DFT results

formula, symmetry, system, theory, remark, result, expt.
beta-molybdenum disilicide, P6₂22, 300 K, r2SCAN, -, median free path (heat carriers) 48 nm; median speed (heat carriers) 4.6 km/s; median lifetime (heat carriers) 9.7 ps, -
SiO2, C222, -, r2SCAN, without LO-TO splitting, highest zone-center phonon 1246 cm⁻¹, "SiO2 (rutile (stishovite), P42/mnm): highest zone-centre phonon = 967 cm⁻¹ (Raman scattering)"
IrAs3, Im-3, holes, r²SCAN + SOC, "The undoped crystal's own electrons and holes change the coefficient by 10 μV/K or more up to 10¹⁸ per cm³ at 600 K and up to 10¹⁸ at 900 K, and the second set's often at heavier doping and lower temperature too. Those values hang on the gap, and on giving electrons and holes the same relaxation time. r2SCAN usually makes a gap too narrow. HSE06 gives these bands a gap of 0.78 eV", Seebeck coefficient at 900 K (doping 1e+18 per cm³) 173 μV/K; Seebeck coefficient at 900 K (doping 1e+19 per cm³) 156 μV/K; Seebeck coefficient at 900 K (doping 1e+20 per cm³) 69 μV/K, -
LaMg₃As₃ (lanthanum magnesium arsenide), P6₃/mmc, -, HSE06 + SOC, -, undoped carriers of each sign (600 K) 1.2e+15 per cm³; undoped carriers of each sign (900 K) 1.1e+17 per cm³, -
BaAg₂SnSe₂S₂, C2, hole-type charge carriers, r²SCAN + SOC, "The undoped crystal's own electrons and holes change the coefficient by 10 μV/K or more up to 10¹⁸ per cm³ at 900 K, and the second set's often at heavier doping and lower temperature too. Those values hang on the gap, and on giving electrons and holes the same relaxation time. r2SCAN usually makes a gap too narrow. HSE06 gives these bands a gap of 1.14 eV", highest power factor over relaxation time (300 K) 2.9 ×10¹⁰ W/(m K² s); highest power factor over relaxation time (600 K) 8.0 ×10¹⁰ W/(m K² s); highest power factor over relaxation time (900 K) 14 ×10¹⁰ W/(m K² s), -
CaZn2Ti2O7, Imm2, at 300 K, r2SCAN, -, lattice thermal conductivity within one 100 nm grain (a) 5.7 W/(m K); lattice thermal conductivity within one 100 nm grain (b) 3.1 W/(m K); lattice thermal conductivity within one 100 nm grain (c) 4.0 W/(m K), -
Zr₂SeS₃, C2/m, hole-type charge carriers, HSE06 + SOC, -, Seebeck coefficient at 600 K (doping 1e+18 per cm³) 608 μV/K; Seebeck coefficient at 600 K (doping 1e+19 per cm³) 413 μV/K; Seebeck coefficient at 600 K (doping 1e+20 per cm³) 233 μV/K; Seebeck coefficient at 600 K (doping 1e+21 per cm³) 84 μV/K, -
Dy-Cu-Cd compound DyCuCd, P6̄2m, -, r2SCAN, -, resistivity rise at 300 K 0.35 % per K; resistivity at 77 K 5.0 μΩ cm; resistivity of 8nm wire along best of three axes at 300 K 21 μΩ cm; current weighted mean free path at 300 K 7.2 nm; Drude lifetime at 300 K 11 fs; electronic thermal conductivity by Wiedemann Franz at 300 K 30 W/(m K), -
Na₂ZnGe₂S₆, Cc, -, r2SCAN, -, static dielectric constant 8.4, -
In₄AsP₃, P4̄3m, -, r²SCAN+rVV10 and r²SCAN, -, largest shear thickness coupling k2 0.0 %; largest clamped film e31f 0.01 C/m²; largest harvesting figure 0 GPa, -
La₄N₂Te₂Se, C2/m, -, r²SCAN+rVV10, without LO-TO splitting, highest zone-center phonon 547 cm⁻¹, -
corundum-type In2O3, R-3c, holes, HSE06 + SOC, -, Seebeck coefficient at 900 K (doping 1e+18 per cm³) 937 μV/K; Seebeck coefficient at 900 K (doping 1e+19 per cm³) 739 μV/K; Seebeck coefficient at 900 K (doping 1e+20 per cm³) 540 μV/K; Seebeck coefficient at 900 K (doping 1e+21 per cm³) 343 μV/K, -